formula; space group; case; functional; remark; result; experiment
CdO; No. 176; -; DFT (PBEsol); without LO-TO splitting; top optical phonon 536 cm⁻¹; CdO (rocksalt, Fm-3m): highest zone-centre phonon 262 cm⁻¹ (infrared measurements)
MoSi2-type Ti2Zn; -; -; LDA+SOC; -; calculated band gap 0.00 eV; -
InAl2NAs2; No. 8; under an applied pressure of 4 GPa; DFT (PBEsol); -; calculated band gap 0.00 eV; -
SrCaSnO4; No. 26; -; PBEsol+D3(BJ); -; energy of mixing from Ca2SnO4 and Sr2SnO4 in the Pbam structure 9.266 meV/atom; -